Simulation summary

We ran DFT (PBE) on cubic AlCNi₃ (space group Pm3̄m, #221) and found that its density of states within about 0.2 eV of the Fermi energy is 0.426 states/eV per atom. When ZnCo2S4 (space group Fd-3m) (-1.2% biaxial strain in the (110) plane) is calculated with DFT (PBEsol), the crystallographic density D_x is 4.922 g/cc, the mean nearest-neighbour (NN) spacing is 2.229 Å, the minimum distance from S to its nearest neighbors is 2.215 Å, the longest S–neighbour distance in the first coordination sphere is 2.304 Å and the out-of-plane strain normal to (110) is 0.985 %. When rhombohedral Cd₂SnGeO₆ (space group R3, #146) (biaxially strained by +1.6% in the (0001) plane) is calculated with DFT-LDA, the hole conductivity effective mass (directional harmonic mean) is 2.711 m₀. When orthorhombic AgInSn (space group Amm2, #38) is calculated with r2SCAN meta-GGA, the volume is 23 Å³/atom. We ran DFT-LDA on cubic ZrO₂ (remark: doubtful: it includes the strain energy of another functional's geometry) and found that its total-energy difference E − E_Pbcn is -80.36 meV per atom. We ran SevenNet-l3i5 (machine-learned potential) on orthorhombic Pb₃F₅I (space group Cmc2₁, #36) (under +2.4% shear between [010] and [100]) (remark: doubtful: it relaxed to a cell whose proportions differ from the given one's by over 8%) and found that its total energy per atom referenced to zero strain is 0.469 meV per atom and its τ is 0.270 GPa. We ran WC on CaCu5-type LaNi₅ (at 8 GPa) (remark: doubtful: the smearing may have much effect on the result) and found that its magnetic moment is 0.0 μB/atom. We ran r2SCAN meta-GGA on cubic perovskite BaMoO₃ (space group Pm3̄m, #221) (at 5 GPa) and found that its density of states within about 0.2 eV of the Fermi energy is 0.366 states/eV per atom. When C14 YOs₂ (-4.5% biaxial strain in (0001), no Poisson relaxation) is calculated with r2SCAN meta-GGA, the mean nearest-neighbour (NN) spacing is 2.665 Å, the minimum distance from Os to its nearest neighbors is 2.462 Å and the longest Os–neighbour distance in the first coordination sphere is 2.680 Å. We ran DFT (PBE) on rhombohedral In₂SbBi (space group R3m, #160) and found that its theoretical E_gap is 0.0 eV. We ran r2SCAN meta-GGA on tetragonal Ba₂SrHf₃O₉ (space group P4/mmm, #123) and found that its theoretical E_gap is 4.1 eV. When monoclinic Ca₂FeB₂O₆ (space group P2₁/c, #14) is calculated with r2SCAN meta-GGA, the magnetic moment is 0.0 μB/atom. When an atomically thin sheet of Si is calculated with DFT (PBEsol), the average in-plane Young's modulus Y_2D is 70.37 N/m. We ran PET-OMat-S (machine-learned potential) on Ni2Pd4Ge2Si (space group Pm) and found that its formation energy from the elements is -0.5 eV atom⁻¹. We ran SCAN on PtNiGeSi (space group Pm) (+1.2% biaxial strain in the (001) plane) and found that its density of states within about 0.2 eV of the Fermi energy is 0.331 states/eV per atom. We ran RPBE on monoclinic InGaN₂ (space group Cm, #8) (+3% uniaxial strain parallel to [100]) (remark: doubtful: the gap is so narrow that the bands may be inverted) and found that its average electron effective mass is 0.05 m₀. We ran r2SCAN meta-GGA on orthorhombic Hf₂Zr₂TiN₅ (space group Immm, #71) and found that its volume is 11 Å³/atom. We ran r2SCAN+rVV10 on trigonal ScGe₂SbTe₅ (space group P3m1, #156) and found that its hole conductivity effective mass (directional harmonic mean) is 0.085 m₀. We ran PET-OMAD-S (machine-learned potential) on cubic CsSnI₃ and found that its volume is 46 Å³/atom. In the lab, CsSnI3 (Pnma) shows a volume of 43.59 Å³/atom (300 K, diffraction). When tetragonal RuCoAl₂ (space group P4/mmm, #123) (at 3 GPa) is calculated with DFT (PBE), the volume is 13 Å³/atom. When MgZn6O7 (space group Imm2) is calculated with DFT (PBE), the longest Mg–neighbour distance in the first coordination sphere is 1.988 Å. When La2MgIn9 (space group P-3m1) (+1.5% biaxial strain in the (0001) plane) is calculated with r2SCAN meta-GGA, the out-of-plane strain normal to (0001) is -0.904 %. We ran DFT (PBE) on trigonal TaNb₂C₃ (space group P3̄m1, #164) (+1.2% uniaxial strain parallel to [0001]) and found that its mean ε_trans is -0.303 %. When wurtzite MgTe (space group P6₃mc, #186) (+1.6% uniaxial strain parallel to [0001]) is calculated with DFT (PBE), the volume is 35 Å³/atom. Experimentally, unstrained MgTe (P63mc) has a volume of 33.00 Å³/atom (diffraction). We ran rev-vdW-DF2 on orthorhombic GeS (space group Pnma, #62) (biaxially strained by +2% in the (100) plane) and found that its volume is 22 Å³/atom. Measurements on unstrained GeS (Pnma) find a volume of 20.54 Å³/atom (diffraction). When La2ScAlO6 (space group P4/mmm) is calculated with DFT (PBE), the lattice parameter a is 5.541 Å, the c lattice constant is 3.989 Å, the crystallographic density D_x is 6.044 g/cc and the mean nearest-neighbour (NN) spacing is 2.087 Å. We ran HSE06@PBE on CsH2PO4 (space group P21/m) (+1.5% biaxial strain in the (001) plane, other dimensions held) and found that its theoretical E_g (direct) is 6.829 eV. When orthorhombic GaAlN₂ (space group Pmn2₁, #31) is calculated with SevenNet-l3i5 (machine-learned potential), the lowest zone-center optical phonon frequency (negative if imaginary) is 157.2 cm⁻¹. When NiRh2F8 (space group P21/c) is calculated with PBE+U, the volume is 13 Å³/atom. When an atomically thin sheet of CrSBr (-2.4% in-plane uniaxial strain perpendicular to the shortest lattice vector) is calculated with DFT (PBE), the max. atomic spin moment m_s is 2.909 Bohr magnetons, the total energy per atom referenced to zero strain is 5.783 meV per atom and the uniaxial membrane stress (negative in compression) is -2.769 N/m. When rhombohedral BiAgSeTe (space group R3m, #160) is calculated with PET-OMat-S+D3(BJ) (machine-learned potential), the bulk modulus is 58 GPa. We ran PET-OMAD-S (machine-learned potential) on monoclinic In₃AlSb₂As₂ (space group C2, #5) and found that its θ_D from the mean sound velocity is 225.1 K.